Computed values

crystal & space group & case & functional & volume [Å³ per atom] & lab value \\
\hline
Ba3 O5 Ti1 & P-43m & - & r²SCAN & 20 & - \\
WMoSSe3 & P21/m & at 1 GPa & rev-vdW-DF2 & 20 & - \\
RbLiSe & P4/nmm & -1.2% uniaxial strain along [100] & r2SCAN+D3(BJ) & 26 & - \\
Na2 S4 Ta1 V1 & P-6m2 & - & MS0 & 17 & - \\
SrSnTi2O6 & R3 & at 4 GPa & PBEsol & 13 & - \\
Cs3 Ge1 Sb3 & Cm & - & MACE-MPA-0 (machine-learned potential) & 44 & - \\
Hf3 Ni1 P1 & Cmcm & - & PBEsol & 18 & - \\
Ba3 O9 W2 & R-3m & at 1.5 GPa & r²SCAN & 14 & Ba3 O9 W2 (R-3c) at ambient pressure: volume 14.80 Å³/atom (diffraction) \\